DFT results

When CdO (Fm-3m) is measured, the optical gap is 2.29 eV (polycrystal, direct, Burstein-shifted, electron concentration 0.9 to 1.6e20 cm-3, photocurrent quantum yield spectra). Calculations on the CdO (0001) surface in P6₃/mmc (thickness t = 11.8 Å) with HSE06 yield a calculated band gap of 1.52 eV.
With HISS, we obtain for the (100) surface of In2TeMoO8 in Cmmm (10.1 Å film) a calculated band gap of 0.00 eV.
Experiment gives TeO2 (P41212) a band gap of 3.58 eV (powder, 295 K, diffuse reflectance). Calculations on TeO₂ in Fdd2 with PBEsol+D3(BJ) yield a calculated band gap of 3.15 eV.
Calculations on CsZnBr3 in C2/m with HSE06 yield a calculated band gap of 5.06 eV.
Calculations on the WMo₃Ru₄ (112̄0) surface in P6̄m2 (thickness t = 6.9 Å) with r2SCAN+SOC yield a calculated band gap of 0.00 eV.
Calculations on Zr₂TiNb₂N₅ in I4mm with HSE06 yield a calculated band gap of 0.00 eV.
With HSE06, we obtain for Cs₂Li₃Br₅ in C2/m a calculated band gap of 5.55 eV.
Calculations on SrAgAuSiTe₃Se in P1 with HSE06 yield a calculated band gap of 1.22 eV.